Computed values

Within HSE12, InScAl3N5 [R3m] is found to have a cell volume per atom of 12.1 Å3/atom.
Within r²SCAN+D3(BJ), 2H-WSe<sub>2</sub> [P6<sub>3</sub>/mmc] is found to have a cell volume per atom of 20.5 Å3/atom. When WSe2 (P63/mmc) is measured, the volume is 20.15 Å³/atom (diffraction).
Within DFT-r2SCAN, Ag2Zn4AlSi [P-6m2] is found to have a cell volume per atom of 16.5 Å3/atom.
Within revPBE0, ordered W<sub>0.5</sub>Mo<sub>0.5</sub>O<sub>3</sub> [R3m] is found to have a cell volume per atom of 14.2 Å3/atom.
Within PET-OMat-S (machine-learned potential), Pb<sub>5</sub>Sn<sub>3</sub>Se<sub>8</sub> [R-3m] is found to have a cell volume per atom of 29.2 Å3/atom.
TaMoAs<sub>2</sub> [Imm2] was studied in DFT-PBEsol, where its cell volume per atom equals 16.5 Å3/atom.
Within vdW-DF3-opt1, Mg2PdO4 [Cmmm] is found to have a cell volume per atom of 10.9 Å3/atom.
SrCd<sub>2</sub>As<sub>2</sub> [R-3m] was studied in PET-MAD-S 1.6 (machine-learned potential), where its cell volume per atom equals 27.7 Å3/atom.
Within OFR2, RbLiZnS2 [C2/c] (+1.5% biaxial strain in the (100) plane) is found to have a cell volume per atom of 22.0 Å3/atom.
YHOSe [P2<sub>1</sub>/m] (-3% (001) biaxial strain) was studied in DFT-HSE06, where its cell volume per atom equals 16.2 Å3/atom.
LaIrIn<sub>5</sub> [P4/mmm] was studied in DFT-HSE06, where its cell volume per atom equals 24.1 Å3/atom.
Ga<sub>3</sub>Al<sub>2</sub>As<sub>4</sub>Sb [Cm] was studied in GFN1-xTB (tight binding), where its cell volume per atom equals 23.9 Å3/atom.
SrMgNiGa [R3m] was studied in MACE-MPA-0 (machine-learned potential), where its cell volume per atom equals 24.1 Å3/atom.
Within DFT-PBEsol, MgHg2Be3S6 [Cm] is found to have a cell volume per atom of 18.6 Å3/atom.
Within vdW-DF-C09, Ir<sub>2</sub>Zn<sub>3</sub> [P-3m1] is found to have a cell volume per atom of 15.5 Å3/atom.
NaO2Cl [C2/c] (+0.5% uniaxial strain along [001]) was studied in MACE-MPA-0 (machine-learned potential), where its cell volume per atom equals 16.0 Å3/atom.
Zn2Co2N [P4/mmm] was studied in DFT-HSE06, where its cell volume per atom equals 11.6 Å3/atom.
Within DFT-r2SCAN, Cu<sub>3</sub>Al<sub>5</sub> [Amm2] is found to have a cell volume per atom of 14.0 Å3/atom.
ScAgPdIn [F-43m] was studied in DFT-PBEsol, where its cell volume per atom equals 17.8 Å3/atom.
MoCo5 [P-62m] was studied in optB88-vdW, where its cell volume per atom equals 11.2 Å3/atom.
ordered Cd<sub>0.4</sub>Hg<sub>0.6</sub>S [R3m] was studied in SG4, where its cell volume per atom equals 25.2 Å3/atom.
Na<sub>2</sub>YSbTe<sub>4</sub> [P2/m] was studied in DFT-PBEsol, where its cell volume per atom equals 30.8 Å3/atom.
Within rMS-RPBEl, Fr<sub>2</sub>SeS<sub>2</sub> [Cmc2<sub>1</sub>] is found to have a cell volume per atom of 43.5 Å3/atom.
Within PET-OMat-S (machine-learned potential), NaIrTe<sub>2</sub> [P6<sub>3</sub>/mmc] (+1.5% (0001) biaxial strain) is found to have a cell volume per atom of 26.9 Å3/atom.
Cd<sub>3</sub>Hg<sub>3</sub>Se<sub>5</sub>Te [P3m1] (-0.5% (10-10) biaxial strain) was studied in HISS, where its cell volume per atom equals 29.4 Å3/atom.
Within DFT-PBEsol, TiNbGa<sub>2</sub>As<sub>2</sub> [P4mm] is found to have a cell volume per atom of 16.5 Å3/atom.
NbMo<sub>4</sub>Si [Amm2] (+1% [001] uniaxial strain) was studied in r²SCAN+SOC, where its cell volume per atom equals 15.5 Å3/atom.
HfZrCS [R3m] was studied in SevenNet-0 (machine-learned potential), where its cell volume per atom equals 15.3 Å3/atom.
BeHg2Zn2S5 [R3m] was studied in DFT-PBEsol, where its cell volume per atom equals 20.4 Å3/atom.
BeSO4 [I-4] was studied in DFT-r2SCAN, where its cell volume per atom equals 11.6 Å3/atom. In the lab, BeSO4 (I-4) shows a volume of 11.59 Å³/atom (diffraction).
Within PET-OMat-S (machine-learned potential), Zr<sub>4</sub>CoNi [I422] is found to have a cell volume per atom of 18.4 Å3/atom.
Se<sub>2</sub>S [C2] (+1% (010) biaxial strain) was studied in r²SCAN+D3(BJ) (remark: doubtful: it relaxed to a cell whose proportions differ from the given one's by over 8%), where its cell volume per atom equals 26.5 Å3/atom.